First-principles data

At the HISS level, Ti6Ga2P [P-62m, no. 189] shows a calculated band gap of 0.0 eV.
At the DD-r2SCANH level, InAl2N3 [I-4m2, no. 119] (+1.5% [110] uniaxial strain) shows a calculated band gap of 3.4 eV.
At the DFT (LDA) level, zircon-type YVO4 shows a calculated band gap of 2.8 eV. In the lab, it shows a band gap of 3.8 eV (zircon, single crystal, optical absorption and reflectance).
At the HSEsol level, CuAgGa2O4 [P2/m, no. 10] shows a calculated band gap of 2.0 eV.
According to r2SCAN+D3(BJ), SbSBr [C2/m] (at 2 GPa) has a calculated band gap of 1.6 eV. Experiment gives SbSBr (Pnma) at ambient pressure an optical gap of 2.22 eV (optical absorption).
At the HISS+SOC level, LaC2 [Fmmm, no. 69] shows a calculated band gap of 0.0 eV. In the lab, LaC2 (tI6 (CaC2 type), I4/mmm) shows a band gap of 0 eV (a metal, no gap).
At the DFT-PBEsol level, CeAu2Si2 [I4/mmm] shows a calculated band gap of 0.0 eV. In the lab, it shows a band gap of 0 eV (a metal, no gap).
According to PBEsol+DMFT, HfV3 [Fm-3m, no. 225] has a calculated band gap of 0.0 eV.
According to hybrid DFT (HSE06), ordered LiMg0.5Zn0.5Sb [P-4m2, no. 115] has a calculated band gap of 1.5 eV.
At the DD-RSH-CAM+SOC level, Ba4MgSe5 [R-3m, no. 166] shows a calculated band gap of 3.0 eV.
At the hybrid DFT (HSE06) level, La4Ti3O12 [R-3, no. 148] (ε_biax = +1.2% in the (11-20) plane) shows a calculated band gap of 4.6 eV. Measurements on unstrained La4Ti3O12 (R-3) find a band gap of 3.95 eV (powder, diffuse reflectance onset).
According to DFT (LDA), LuF3 [Pm-3m] (started as Pm-3m) has a calculated band gap of 5.9 eV.
At the hybrid DFT (HSE06) level, orthorhombic Ta3N5 shows a calculated band gap of 2.3 eV.
At the HISS level, SrPtWO6 [P312, no. 149] shows a calculated band gap of 4.2 eV.
At the DFT (LDA) level, alpha-Bi2O3 [P21/c, no. 14] shows a calculated band gap of 2.2 eV. When Bi2O3 (P21/c) is measured, the band gap is 2.8 eV (α, monoclinic).
According to DFT (LDA), AgCuCdGeS4 [I-4, no. 82] has a calculated band gap of 0.3 eV.
At the DFT (LDA) level, ZrAl3-type Pd3In shows a calculated band gap of 0.0 eV.
According to hybrid DFT (HSE06), Os6AlSi [P4/mmm, no. 123] (cell parameters taken from Ni6AlSi) has a calculated band gap of 0.0 eV.
At the DD-RSH-CAM level, LuNbO4 [C2/m, no. 12] (cell parameters taken from GaNbO4) shows a calculated band gap of 6.6 eV.
At the DFT (LDA) level, PNO2F6 [C2/m, no. 12] shows a calculated band gap of 3.6 eV.
According to DFT (r2SCAN), Cu3TaS2Te2 [Cmm2, no. 35] has a calculated band gap of 1.4 eV.
At the vdW-DF-cx level, Cu2VTeS3 [Cm, no. 8] (ε_biax = -0.75% in the (001) plane) shows a calculated band gap of 0.0 eV.
At the DFT (r2SCAN) level, PMCA Cu2ZnSnS4 shows a calculated band gap of 0.2 eV.
At the HSE06+D3(BJ) level, Sn3SSe5 [R3, no. 146] ([1-100]–[11-20] shear strain: +3.6%) shows a calculated band gap of 1.2 eV. Measurements on unstrained Sn3SSe5 (alloy, P-3m1) find an optical gap of 1.41 eV (300 K, piezoreflectance).